Zn6CdO7 (space group Imm2, no. 44), +1.6% equibiaxial strain in (010); DFT (LDA) (remark: doubtful: the gap is so narrow that the bands may be inverted); electron effective mass 0.07 m_e
Ca2ZnN2 (space group I4/mmm), +2.4% biaxial strain in the (001) plane, other dimensions held; HSE06@PBE; calculated smallest direct gap 2.035 eV [observed: unstrained Ca2ZnN2 (crystalline Ca2ZnN2, I4/mmm): smallest direct gap 1.9 eV (powder)]
GeC3Si6 (space group Cm, no. 8); DFT (PBEsol); lattice constant a 11.39 Å; lattice constant b 3.335 Å; lattice constant c 8.450 Å; density 3.261 g/cm³; mean distance to the nearest neighbour 1.898 Å; β of the conventional cell 118.4 °
SiGe2P4 (space group P21/m, no. 11); hybrid DFT (HSE06); calculated smallest direct gap 0.194 eV
CuMgO2 (space group Pm, no. 6); TPSS (remark: doubtful: it includes the strain energy of another functional's geometry); formation energy -1.5 eV/atom
HfSiO4 (space group Fmmm, no. 69), +2.4% equibiaxial strain in (100); DFT (PBEsol); electron effective mass 0.84 m_e
InGa2As2Sb (space group P3m1); MACE-MPA-0 (machine-learned potential); lowest optical phonon at the zone centre (negative if imaginary) 37.49 cm⁻¹
MoWTaS6, two-dimensional crystal, under an in-plane biaxial strain of +1.2%; DFT (r2SCAN); work function 5.9 eV
ZrHfO4 (space group P-4m2, no. 115), -3% equibiaxial strain in (100); LAK; volume 11 Å³/atom
Sr2HfTiO6 (space group P4/mmm), -2% biaxial strain in the (001) plane; PET-OMAD-S (machine-learned potential); energy relative to the unstrained cell 13.30 meV/atom; mean in-plane stress, positive in tension -8.721 GPa
WTiSi4 (space group Amm2, no. 38); DFT (PBE); formation energy -0.2 eV/atom
Cu2NiSe3 (space group P-6m2), at 6 GPa; hybrid DFT (HSE06); calculated band gap 0.0 eV